First-principles data

We ran PET-OMat-S (machine-learned potential) on PbSn$_{2}$Se$_{2}$Te (space group #156) and found that its lowest zone-centre optic mode frequency (negative when imaginary) is 21.81 cm^-1.
When Ca$_{3}$PCl$_{3}$ perovskite is calculated with hybrid DFT (HSE06), the V/N is 26.5 Å3/atom. Experimentally, Ca3PCl3 (Pm-3m) has a volume of 26.22 Å³/atom (diffraction).
When the (110) facet of HfPdCuIn intermetallic (space group #216) (t$_{film}$ = 11.3 Å) is calculated with DFT-PBEsol, the specific surface energy is 1.69 J/m².
We ran DFT (r2SCAN) on a neutral Ti vacancy (site 2 of 4) in Ti6InBi (space group Amm2) (32-atom cell) and found that its N(E) within ~0.4 eV of E$_{F}$ is 1.192 states/eV per atom.
When Y4SiPTe2 (space group P2/m) is calculated with HISS, the N(E) within ~0.4 eV of E$_{F}$ is 0.237 states/eV per atom.
We ran OFR2 on Cd substituting for W in MnP-type WP (space group Pnma) (1 in 16) (remark: doubtful: it includes the strain energy of another functional's geometry) and found that its ΔE$_{sub}$ is 2.30 eV.
When epsilon-indium monoselenide is calculated with r2SCAN+D3(BJ), the lattice parameter a is 4.023 Å, the cell parameter along the c axis is 16.88 Å, the theoretical density is 5.441 g cm⁻³, the ⟨d$_{NN}$⟩ is 2.645 Å and the average spacing between adjacent layers is 8.439 Å. In the lab, it shows a = 4.005, c = 16.64 Å (X-ray diffraction). In the lab, InSe (rhombohedral, R3m) shows a density of 5.59 g/cm³.
We ran DFT (r2SCAN) on a neutral Al vacancy (next to 3 As and 1 P) in InAlPAs (space group P1) (32-atom cell) and found that its average outward relaxation of the first-neighbor shell around the defect is -0.202 Å and its largest displacement magnitude among host-lattice atoms is 0.382 Å.
When Cs$_{2}$CaICl$_{3}$ (space group #71) is calculated with PET-MAD-S 1.6 (machine-learned potential) (remark: doubtful: the cell and its end members may not have kept one structure), the enthalpy of mixing ΔH$_{mix}$ from the I4/mmm end members Cs$_{2}$CaI$_{4}$ and Cs$_{2}$CaCl$_{4}$ is 61.14 meV per atom.
When the (100) facet of YAg$_{8}$ intermetallic (space group #139) (t$_{film}$ = 8.8 Å) is calculated with hybrid DFT (HSE06) (remark: doubtful), the N(E) within ~0.2 eV of E$_{F}$ is 0.401 states/eV per atom.
When the neutral Ti self-interstitial in titanium nitride Ti$_{4}$N (space group #221) (N-rich limit, 35-atom supercell) is calculated with DFT-PBEsol, the formation energy E$_{f}$ is 4.43 eV.
We ran DFT (r2SCAN) on Ta incorporated on the Ti sublattice (site 2 of 2) in titanium vanadium carbide Ti$_{3}$VC$_{3}$ (space group #63) (sublattice concentration 1/12) and found that its lattice parameter a is 8.275 Å, its cell length b is 8.669 Å, its cell parameter along the c axis is 4.373 Å, its mean dopant–neighbour distance over the 5 closest atoms is 2.183 Å and its volume change per atom is 0.590 %.
When MoRu$_{4}$Al$_{3}$ intermetallic (space group #139) is calculated with MACE-MPA-0 (machine-learned potential), the elastic stiffness c44 is 128.0 GPa, the Poisson's ratio ν$_{H}$ in the Hill approximation is 0.282, the polycrystalline longitudinal sound velocity is 7.006 km s⁻¹, the transverse sound velocity v$_{t}$ of the polycrystalline aggregate is 3.860 km s⁻¹ and the θ$_{D}$ from the mean sound velocity is 531.4 K.
When the (110) facet of Cs$_{2}$SiH$_{6}$ (space group #225) (t$_{film}$ = 11.8 Å) is calculated with SCAN, the valence band maximum below the vacuum level is 4.45 eV.
We ran DFT-PBEsol on Ta substituting for Nb (next to 4 Ge, 4 Nb, 4 Ni and 1 Si) in Nb2Ni2GeSi (space group P4mm) (1 in 8) and found that its ΔE$_{sub}$ is 0.23 eV.
When the (0001) facet of Fe$_{3}$Pt intermetallic (space group #166) (t$_{film}$ = 3.4 Å) is calculated with DFT-PBEsol, the specific surface energy is 2.39 J/m².
When Mo incorporated on the vanadium sublattice in manganese bismuth vanadium oxide MnBiVO$_{5}$ (space group #2) (sublattice concentration 1/4) is calculated with EV93, the net spin magnetic moment per cell is 0.998 μB and the maximum atom-resolved spin moment is 4.451 μB.
We ran BEEF-vdW on the (11$\bar{2}$0) facet of NiSnBi intermetallic (space group #166) (t$_{film}$ = 8.5 Å) (remark: doubtful: it includes the strain energy of another functional's geometry) and found that its specific surface energy is 0.65 J/m².
When a neutral Ta vacancy defect in tantalum tungsten vanadium carbide Ta$_{2}$WV$_{3}$C$_{6}$ (space group #12) (cell size N$_{atoms}$ = 24) is calculated with rev-vdW-DF2, the N(E) within ~0.4 eV of E$_{F}$ is 0.421 states/eV per atom.
When a neutral S vacancy defect (site 2 of 3) in indium gallium sulfide InGaS$_{3}$ (space group #169) (30-atom host supercell, chemical potentials taken from the elemental phases) is calculated with DFT (r2SCAN), the formation energy E$_{f}$ is 2.29 eV.
We ran hybrid DFT (HSE06) on As incorporated on the S sublattice (site 5 of 8) in magnesium cadmium zinc sulfide MgCd$_{4}$Zn$_{3}$S$_{8}$ (space group #156) (sublattice concentration 1/24) (remark: doubtful: differences from other cells or methods may come from unequal k-meshes, smearings or other settings) and found that its calculated widest band gap in the vicinity of the Fermi level is 1.525 eV.
We ran hybrid DFT (HSE06) on a neutral As-on-Sb antisite (site 4 of 4) in GaAl$_{5}$As$_{2}$Sb$_{4}$ (space group #156) (cell size N$_{atoms}$ = 48) and found that its calculated widest band gap in the vicinity of the Fermi level is 0.863 eV and its calculated HOMO-LUMO gap is 0.863 eV.
When Te incorporated on the Se sublattice (3-fold site) in cobalt indium selenide Co$_{4}$InSe$_{8}$ (space group #119) (sublattice concentration 1/16) is calculated with hybrid DFT (HSE06), the N(E) within ~0.4 eV of E$_{F}$ is 0.261 states/eV per atom.
When the strontium lead vanadium oxide SrPb$_{2}$V$_{2}$O$_{8}$ (space group #166) is calculated with hybrid DFT (HSE06), the theoretical density is 6.452 g cm⁻³, the ⟨d$_{NN}$⟩ is 1.878 Å, the lattice parameter a is 5.695 Å, the cell parameter along the c axis is 20.12 Å and the average distance d$_{avg}$ from Pb to the 10 nearest atoms is 2.791 Å.
When a neutral Ga vacancy defect (site 1 of 2) in MgPt$_{12}$Ga$_{3}$ intermetallic (space group #123) (32-atom host supercell, chemical potentials taken from the elemental phases) is calculated with DFT (r2SCAN), the formation energy E$_{f}$ is 2.62 eV.
We ran hybrid DFT (HSE06) on the rubidium potassium manganese fluoride Rb$_{2}$KMnF$_{6}$ (space group #87) and found that its lattice parameter a is 6.145 Å and its cell parameter along the c axis is 9.382 Å.
We ran DFT (r2SCAN) on In substituting for Sr in Sr2Cu3O5 (space group Cmmm) (1 in 8) and found that its ΔE$_{sub}$ is 3.57 eV.
We ran hybrid DFT (HSE06) on W incorporated on the Sc sublattice (14-fold site) in Sc$_{4}$PtCu$_{2}$Ga intermetallic (space group #166) (sublattice concentration 1/16) and found that its ΔE$_{sub}$ is 3.08 eV.
When Re substituting for Sn in Sr2SnO4 (space group Cmce) (1 in 4) is calculated with DFT (r2SCAN), the ΔE$_{sub}$ is 1.13 eV.
We ran DFT (r2SCAN) on a neutral Pd vacancy defect in potassium tetrafluoropalladate(II) (K$_{2}$PdF$_{4}$) (space group #123) (cell size N$_{atoms}$ = 28) (remark: doubtful: the moment doesn't fit the electron count, so bands are partly filled on this k-mesh) and found that its net spin magnetic moment per cell is 1.665 μB and its maximum atom-resolved spin moment is 0.308 μB.
When Tl$_{3}$SbAs$_{2}$Te$_{6}$ (space group #12) is calculated with DFT-PBEsol (remark: doubtful: it relaxed to a cell whose proportions differ from the given one's by over 8%), the bulk modulus B is 39 GPa.
We ran DFT-PBEsol on Zn incorporated on the Mg sublattice in MgMnAu$_{2}$ intermetallic (space group #123) (sublattice concentration 1/8) and found that its N(E) within ~0.4 eV of E$_{F}$ is 0.425 states/eV per atom, its spin polarisation in the vicinity of the Fermi level is -30.75 %, its net spin magnetic moment per cell is 32.64 μB and its maximum atom-resolved spin moment is 3.932 μB.